Computed values

[AM05] TaRu (P4/nmm, tetragonal), fixed VRu cell: density of states within about 0.2 eV of the Fermi level = 0.620 states/eV per atom, mean Fermi velocity = 4.602 10⁵ m/s
[SCAN+rVV10] Ta3Ru (Fm-3m): volume = 16.2 Å³/atom
[AK13] Na2PtSe2 (Cmc2_1, orthorhombic), +2.4% uniaxial deformation along [010], cell otherwise fixed: theoretical smallest direct gap = 2.148 eV
[hybrid DFT (HSE06)] ScTlGeF6 (P312): theoretical smallest direct gap = 5.751 eV
[PET-OMAD-S (machine-learned potential)] Sc2InAl3N6 (P-3m1, trigonal): formation energy = -1.28 eV/atom
[DFT (r2SCAN)] AgLiSn2Br6 (R3): density = 4.358 g/cm³, mean distance to the nearest neighbour = 2.745 Å, lattice constant a = 7.456 Å, lattice constant c = 19.74 Å, mean distance from the Ag site to its 6 nearest neighbours = 2.892 Å
[DFT (r2SCAN)] YInO3 (Pnma, orthorhombic), +1.6% (010) biaxial strain, out-of-plane dimension fixed: energy relative to the unstrained cell = 8.446 meV/atom, mean in-plane stress, positive in tension = 6.275 GPa
[DFT (r2SCAN)] ordered In0.25Ga0.5Al0.25Sb0.75As0.25 (Amm2, orthorhombic): formation energy = -0.27 eV/atom
[DFT (LDA)] fluorite-type AuAl2: formation energy = -0.50 eV/atom [observed: formation enthalpy = -30.2 kcal/mol (298 K)]
[PBEsol+DMFT] ilmenite-type MgTiO3: largest lasting moment of a d shell in the paramagnet = 0.035 μB, largest instantaneous moment of a d shell = 1.167 μB
[DFT (r2SCAN)] BeHgZnS3 (Imm2, orthorhombic): theoretical band gap = 1.71 eV
[hybrid DFT (HSE06)] C15 NbCr2 (Fd-3m), +1% biaxial strain in the (001) plane: density of states within about 0.2 eV of the Fermi level = 0.569 states/eV per atom, energy relative to the unstrained cell = 0.852 meV/atom, mean in-plane stress, positive in tension = -0.329 GPa
[DFT-PBEsol] Hf4PdAl (I422, tetragonal): bulk modulus = 131 GPa
[SevenNet-0 (machine-learned potential)] TiTaCo2Ge2 (P4mm, tetragonal), fixed TiTaV2Ge2 cell: lowest optical phonon at the zone centre (negative if imaginary) = 87.50 cm⁻¹
[r2SCAN+SOC] YTaAl (P4/nmm): theoretical band gap = 0.00 eV
[PET-OMat-S (machine-learned potential)] HfHgTe2 (P3m1, trigonal) (remark: without LO-TO splitting): highest zone-center phonon = 172 cm-1
[DFT-PBEsol] Ga2AlNP2 (Imm2): lowest optical phonon at the zone centre (negative if imaginary) = 89.45 cm⁻¹
[PET-MAD-S 1.6 (machine-learned potential)] Ag2Cu3Al2 (C2/m, monoclinic), -1% strain applied along the [001] axis: volume = 13.9 Å³/atom
[PBEsol on HSE06 bands+SOC] Al3BP4 (P-4m2): electron mobility at 300 K (mean over directions) = 337.5 cm²/(V s), electron mobility at 300 K (in the basal plane) = 474.2 cm²/(V s), electron mobility at 300 K (along c) = 64.18 cm²/(V s), hole mobility at 300 K (mean over directions) = 222.8 cm²/(V s), hole mobility at 300 K (in the basal plane) = 234.3 cm²/(V s), hole mobility at 300 K (along c) = 199.7 cm²/(V s)
[DFT-PBEsol] AgLiZnTe2 (P3m1): theoretical band gap = 0.36 eV
[DFT (LDA)] ordered Ga0.8Al0.2Sb (I-4, tetragonal): hole mass (harmonic mean over directions) = 0.059 m_e, shear modulus (Hill average) = 34.09 GPa, Young's modulus (Hill average) = 85.10 GPa, elastic constant C11 = 95.29 GPa, elastic constant C12 = 33.36 GPa
[DFT (r2SCAN)] ordered CsSnCl2.5I0.5 (Amm2, orthorhombic), +2% (001) biaxial strain, out-of-plane dimension fixed: lowest optical phonon at the zone centre (negative if imaginary) = -110.0 cm⁻¹
[DFT (r2SCAN)] cubic RbMgCl3: volume = 25.1 Å³/atom [observed: RbMgCl3 (P63/mmc): volume = 25.54 Å³/atom (diffraction)]
[hybrid DFT (HSE06)] Ga2AlBAs4 (R3m, rhombohedral): volume = 20.6 Å³/atom
[DFT (r2SCAN)] CaPtN (P4/mmm, tetragonal) (remark: doubtful): electron-phonon coupling constant λ = 0.130
[hybrid DFT (HSE06)] Ir2CuSn (Fm-3m, cubic): elastic constant C44 = 122.7 GPa, Poisson's ratio (Hill average) = 0.334, longitudinal speed of sound in a polycrystal = 4.705 km/s, transverse speed of sound in a polycrystal = 2.347 km/s, elastic Debye temperature = 319.5 K
[hybrid DFT (HSE06)] MgHg2Zn3Te6 (P3m1, trigonal), -3.6% uniaxial deformation along [0001], cell otherwise fixed (remark: without LO-TO splitting): highest zone-center phonon = 288 cm-1
[DFT (r2SCAN)] ordered K3Au2Br0.5Cl0.5 (I4/mmm, tetragonal): theoretical smallest direct gap = 1.004 eV
[DFT (r2SCAN)] Mg2ScSn (P4/mmm, tetragonal), at 4 GPa: change in volume = -5.688 %
[DFT (r2SCAN)] K2RuO2Cl4 (I4/mmm, tetragonal): formation energy = -1.41 eV/atom
[DFT-PBEsol] HfSn3S6Se2 (R-3m, rhombohedral) (remark: doubtful: two programs disagree under PBEsol): lattice thermal conductivity across the c axis at 300 K = 2.175 W/(m K)
[DFT (r2SCAN)] ZrWGeSi3 (P4mm), on the lattice of TaWGeSi3: resistivity from phonons at 300 K (in the basal plane) = 20.34 μΩ cm, resistivity from phonons at 300 K (along c) = 28.61 μΩ cm, electron-phonon coupling constant λ = 0.561, electrons' mean free path at 300 K = 9.535 nm